DFT results

Cs<sub>3</sub>AgTe (cesium silver telluride) (P4/nmm, #129) by r²SCAN → volume 54 Å³ per atom
K<sub>2</sub>CuO<sub>2</sub> (potassium copper oxide) (Immm, #71) by HSE → volume 15 Å³ per atom
K2Cu4Fe2S5 (I4/mmm) by GGA-PBEsol → volume 17 Å³ per atom
Cu<sub>2</sub>ZrRuO<sub>6</sub> (copper zirconium ruthenium oxide) (Ibca, #73) by r²SCAN → volume 11 Å³ per atom
SrAl<sub>3</sub>Ge<sub>2</sub> (strontium aluminum germanide) (C2/m, #12) by r²SCAN → volume 22 Å³ per atom
ReMn2GeC (Cmcm) by r²SCAN → volume 13 Å³ per atom
BaPd<sub>3</sub>Si<sub>5</sub> (barium palladium silicide) (C2/m, #12) by r²SCAN → volume 19 Å³ per atom
Zr4TaB2 (Pmmn) by r²SCAN → volume 17 Å³ per atom
Al2MoO6 (P21/c) by r²SCAN → volume 10 Å³ per atom
Co2Ni3B2 (C2/c) by r²SCAN → volume 9 Å³ per atom
CaZrTa<sub>2</sub>O<sub>6</sub> (calcium zirconium tantalum oxide) (Pmmm, #47) by r²SCANh → volume 12 Å³ per atom
Ti<sub>3</sub>O<sub>5</sub> (titanium oxide) (P-1, #2) by r²SCAN+U → volume 11 Å³ per atom [measured: Ti3O5 (Cmcm): volume 10.77 Å³/atom (diffraction)]
Cu<sub>2</sub>InGaS<sub>4</sub> (copper indium gallium sulfide) (I-42m, #121) by r²SCAN → volume 20 Å³ per atom
Y<sub>2</sub>SbO<sub>5</sub> (P1, #1) by r²SCAN+rVV10 → volume 14 Å³ per atom
tetragonal WSi<sub>2</sub> by r²SCAN → volume 13 Å³ per atom [measured: volume 13.48 Å³/atom (diffraction)]
SrY<sub>2</sub>Te<sub>4</sub> (strontium yttrium telluride) (Cmcm, #63) by r²SCAN+rVV10 → volume 34 Å³ per atom